Calculated properties

Crystal	Space group	expt.	Method	Remark	Result
zirconium tetrachloride	No. 13	volume = 27.82 Å³/atom (diffraction)	PBE0	-	volume 35 Å^3/atom
O₆Os₂Rb beta-pyrochlore	-	-	AM05	-	net spin moment 0.0 Bohr magnetons per atom
niobium tin carbide MAX phase	No. 194	Young's modulus = 216 GPa (211 MAX phase)	revPBE	-	modulus of elasticity in shear (isotropic) 78.7 GPa; E_iso 202 GPa; orientation-averaged Poisson's ratio 0.283; single-crystal elastic constant C11 250 GPa; single-crystal elastic constant C12 94.0 GPa; single-crystal elastic constant C13 117 GPa
helvine (Be₃Mn₄O₁₂SSi₃)	-	a = 8.236 Å (diffraction)	SCAN	-	unit-cell parameter a 8.238 Å
honeycomb lithium iridate	-	-	vdW-DF3-opt2	the same as without the splitting, since it is a metal in vdW-DF3-opt2	highest zone-centre mode frequency (LO/TO splitting included) 598 cm^-1
NiAs-type manganese arsenide	-	formation enthalpy = -57.7 kJ/mol, or -0.299 eV/atom (NiAs type, 298 K)	optB86b-vdW	-	heat of formation -0.2 eV/atom
layered LiCoO2	R-3m	a = 2.816, c = 14.05 Å (layered α-NaFeO2 type (HT), powder, hydrothermally synthesised, XRD)	r²SCAN	-	unit-cell parameter a 2.809 Å; lattice constant c 13.944 Å
half-Heusler HfPtSn	-	-	BEEF-vdW	-	heat of formation -0.9 eV/atom
trigonal lithium hexafluorozirconate	-	a = 4.98, c = 4.66 Å	MS2	-	unit-cell parameter a 4.954 Å; lattice constant c 4.641 Å
stannite copper cadmium tin selenide	-	a = 5.831, c = 11.394 Å (stannite, 300 K)	revPBE+D3	-	unit-cell parameter a 5.807 Å; lattice constant c 11.353 Å
neodymium zirconate	No. 227	formation enthalpy = -967.24 kcal/mol (298 K)	vdW-DF3-opt2	-	heat of formation -3.7 eV/atom
rhenium tetraboride	No. 194	-	BEEF-vdW	-	modulus of elasticity in shear (isotropic) 221 GPa; E_iso 534 GPa; orientation-averaged Poisson's ratio 0.210; single-crystal elastic constant C11 566 GPa; single-crystal elastic constant C12 123 GPa; single-crystal elastic constant C13 118 GPa
barium	No. 229	C44 = 9.5 GPa (single crystal)	RPBE	-	single-crystal elastic constant C33 10.6 GPa; single-crystal elastic constant C44 9.4 GPa; single-crystal elastic constant C66 9.4 GPa
I₆TeTl₂	No. 14	volume = 40.12 Å³/atom (diffraction)	revPBE+D3	D3 may have made this false	volume 43 Å^3/atom
gillespite (BaFeO₁₀Si₄)	-	-	r²SCAN+D3	D3 may have made this false	calculated band gap Eg 2.1 eV
orthorhombic silicon disulfide	-	a = 5.564 Å (structure determination, on the paper's own axes)	RPBE	it relaxed far from the starting structure	unit-cell parameter a 6.958 Å; b lattice parameter 12.339 Å; lattice constant c 5.627 Å